First-principles data

alpha-gallia [R-3c], ε$_{biax}$ = +2% in the (0001) plane
functional: GFN1-xTB (tight binding)
remark: without LO-TO splitting
ω$_{max}$(Γ): 520 1/cm
experiment: Ga2O3 (corundum, R-3c): highest zone-centre phonon 686.7 cm⁻¹ (film, Raman scattering)

rhombohedral B$_{6}$P (boron subphosphide) [R-3m]
functional: DFT (PBE)
remark: without LO-TO splitting
ω$_{max}$(Γ): 1040 1/cm

trigonal AlYO$_{3}$ [P3m1]
functional: DFT (PBEsol)
remark: without LO-TO splitting
ω$_{max}$(Γ): 730 1/cm

trigonal CaMg$_{2}$N$_{2}$ (calcium magnesium nitride) [P-3m1]
functional: DFT (r2SCAN)
remark: without LO-TO splitting
ω$_{max}$(Γ): 521 1/cm

CaZn2PSb [Pmmm]
functional: PET-MAD-S 1.6 (machine-learned potential)
remark: without LO-TO splitting
ω$_{max}$(Γ): 314 1/cm

GaAlN2 [R3m], +2% biaxial strain in the (0001) plane
functional: PET-MAD-S 1.6 (machine-learned potential)
remark: without LO-TO splitting
ω$_{max}$(Γ): 712 1/cm

Co2PBr [P-6m2]
functional: DFT (PBE)
remark: without LO-TO splitting
ω$_{max}$(Γ): 403 1/cm

CaPbTi2O6 [Pmm2]
functional: SevenNet-0 (machine-learned potential)
remark: doubtful: it relaxed to a cell whose proportions differ from the given one's by over 8%; without LO-TO splitting
ω$_{max}$(Γ): 769 1/cm

tetragonal YSc$_{2}$AlN$_{4}$ [I4/mmm]
functional: DFT (PBEsol)
remark: without LO-TO splitting
ω$_{max}$(Γ): 538 1/cm

orthorhombic ZnTiO$_{3}$ (zinc metatitanate) [Pna2$_{1}$], +3% biaxial strain in (001), no Poisson relaxation
functional: rigid-ion Morse (force field)
remark: doubtful; without LO-TO splitting
ω$_{max}$(Γ): 773 1/cm

ScGaN2 [P3m1], on the lattice of ScAlN2
functional: DFT (PBE)
remark: without LO-TO splitting
ω$_{max}$(Γ): 634 1/cm

rock salt strontium monosulfide
functional: PBE+D3(BJ)
remark: without LO-TO splitting
ω$_{max}$(Γ): 187 1/cm
experiment: zone-centre TO phonon 185 cm⁻¹

trigonal ordered WS$_{1.75}$Se$_{0.25}$ [P3m1]
functional: PBE+D3(BJ)
remark: without LO-TO splitting
ω$_{max}$(Γ): 435 1/cm

tetragonal LiCuI$_{2}$ [P4/mmm]
functional: SevenNet-l3i5 (machine-learned potential)
remark: without LO-TO splitting
ω$_{max}$(Γ): 189 1/cm

orthorhombic BaPbTi$_{2}$O$_{6}$ [Pmm2], same cell size and shape as SrPbTi$_{2}$O$_{6}$
functional: DFT (PBE)
remark: without LO-TO splitting
ω$_{max}$(Γ): 726 1/cm

orthorhombic ZrPtSi [Pnma]
functional: r2SCAN+D3(BJ)
remark: without LO-TO splitting
ω$_{max}$(Γ): 391 1/cm

tetragonal HfGeO$_{4}$ (hafnium germanate) [P-4m2]
functional: DFT (PBEsol)
remark: without LO-TO splitting
ω$_{max}$(Γ): 734 1/cm

hexagonal HfSiC$_{2}$ [P6$_{3}$mc], ε$_{biax}$ = +0.5% in the (10-10) plane
functional: DFT (r2SCAN)
remark: without LO-TO splitting
ω$_{max}$(Γ): 850 1/cm

dhcp aluminium [P6$_{3}$/mmc], ε$_{biax}$ = +3% in the (0001) plane
functional: PBE+D3(BJ)
remark: without LO-TO splitting
ω$_{max}$(Γ): 353 1/cm

orthorhombic ordered Ga$_{0.5}$Al$_{0.5}$Sb [Pmc2$_{1}$], under +3.6% shear between [100] and [010]
functional: MACE-MPA-0 (machine-learned potential)
remark: without LO-TO splitting
ω$_{max}$(Γ): 286 1/cm

α-hafnium metal, ε$_{biax}$ = +0.75% in the (10-10) plane
functional: DFT (PBE)
remark: without LO-TO splitting
ω$_{max}$(Γ): 99 1/cm

trigonal ordered ZrS$_{0.5}$Se$_{1.5}$ [P3m1]
functional: PBE+D3(BJ)
remark: without LO-TO splitting
ω$_{max}$(Γ): 311 1/cm

hexagonal HfMoN$_{2}$ [P-6m2], at 3 GPa
functional: DFT (PBEsol)
remark: without LO-TO splitting
ω$_{max}$(Γ): 563 1/cm

rutile iron difluoride [P4$_{2}$/mnm], uniaxially strained by +1% along [001], zero transverse strain
functional: SevenNet-0 (machine-learned potential)
remark: without LO-TO splitting
ω$_{max}$(Γ): 366 1/cm
experiment: unstrained FeF2 (P42/mnm): highest zone-centre phonon 494 cm⁻¹ (Raman)

orthorhombic InCuO [Cmme]
functional: revPBE
remark: doubtful: it relaxed to a cell whose proportions differ from the given one's by over 8%; without LO-TO splitting
ω$_{max}$(Γ): 594 1/cm

trigonal Sb$_{2}$GaP$_{2}$As [P3m1]
functional: PET-MAD-S 1.6 (machine-learned potential)
remark: doubtful: it relaxed to a cell whose proportions differ from the given one's by over 8%; without LO-TO splitting
ω$_{max}$(Γ): 413 1/cm

rhombohedral B$_{2}$NP [R3m], ε$_{biax}$ = -0.8% in the (11-20) plane
functional: GFN1-xTB (tight binding)
remark: without LO-TO splitting
ω$_{max}$(Γ): 975 1/cm

CoCl2, sheet, -0.75% uniaxial strain along a shortest lattice vector
functional: DFT (r2SCAN)
remark: without LO-TO splitting
ω$_{max}$(Γ): 267 1/cm

hexagonal-diamond germanium, ε$_{biax}$ = +3.6% in the (0001) plane
functional: rev-vdW-DF2
remark: without LO-TO splitting
ω$_{max}$(Γ): 269 1/cm
experiment: unstrained Ge (4-layer polytype, P63/mmc): highest zone-centre phonon 299 cm⁻¹ (powder, Raman)

cubic AlN (aluminium nitride) [Fm-3m]
functional: DFT (PBE)
remark: without LO-TO splitting
ω$_{max}$(Γ): 436 1/cm
experiment: AlN (F-43m): highest zone-centre phonon 646 cm⁻¹ (film, infrared spectroscopic ellipsometry)

tetragonal LiAu$_{6}$Cd [P4/mmm]
functional: DFT (PBEsol)
remark: without LO-TO splitting
ω$_{max}$(Γ): 324 1/cm

anatase titanium(IV) oxide [I4$_{1}$/amd], +3% biaxial strain in (001), no Poisson relaxation
functional: DFT (PBE)
remark: without LO-TO splitting
ω$_{max}$(Γ): 530 1/cm
experiment: unstrained TiO2 (anatase, I41/amd): highest zone-centre phonon 639 cm⁻¹ (powder, Raman)